Simulation summary

According to r2SCAN meta-GGA, GaB3P4 (space group Cm) has a reciprocal of the direction-averaged inverse hole effective mass of 0.322 m₀, a Voigt–Reuss–Hill shear modulus of 119.0 GPa, a Hill-averaged Young's modulus of 277.0 GPa, a largest normal-mode wavenumber at the simulation cell's Brillouin-zone center of 748.5 cm⁻¹, an E_mix (ref. BP and GaP, both P63mc) of 217.4 meV per atom and a Voigt-Reuss-Hill Poisson ratio ν_VRH of 0.164. At the r2SCAN+D3(BJ) level, rhombohedral Cu₂SnCl₆ (space group R3) ((0001) in-plane biaxial strain of -1.5%) shows an ε_⊥ (normal to the (0001) plane) of 0.760 %. According to r2SCAN+rVV10, orthorhombic TcPd₂PtO₆ (space group Cmmm) (remark: doubtful: it includes the strain energy of another functional's geometry) has a formation energy per atom of -0.8 eV/atom. According to GAM, orthorhombic Ta₂O₅ (space group Pmmn) has a cell volume per atom of 14 Å³/atom. As measured, Ta2O5 (Pmmm) has a volume of 12.73 Å³/atom (diffraction). At the r2SCAN meta-GGA level, chalcopyrite CdGeP2 (space group I-42d) (+0.5% biaxial strain in the (001) plane) shows a min. optical phonon freq. at Γ (imag. as negative) of 64.96 cm⁻¹. According to HSE06 hybrid DFT, cubic Ag₂Sb (space group Fm-3m) (remark: without LO-TO splitting) has a highest Γ-point phonon frequency of 132 cm⁻¹. At the HSE06 hybrid DFT level, monoclinic Nb₄VCrC₂N₄ (space group Cm) shows a calculated E_g of 0.0 eV. At the r2SCAN meta-GGA level, tetragonal NiPt₄Al₅ (space group P4/mmm) shows a cell volume per atom of 14 Å³/atom. According to DFT-LDA, triclinic ordered In₁.₂₅Ga₀.₂₅Al₀.₅O₃ (space group P1) has a calculated E_g of 1.8 eV. At the MS2 level, Sc2GaAl (space group Pmma) (remark: doubtful: it includes the strain energy of another functional's geometry) shows a formation energy per atom of -0.5 eV/atom. At the DFT (PBEsol) level, alpha-Ge₃N₄ ((11-20) in-plane biaxial strain of +2.4%) shows a cell volume per atom of 13 Å³/atom. At the DFT (PBEsol) level, orthorhombic MoWIrNi (space group Fmmm) shows a cell volume per atom of 14 Å³/atom.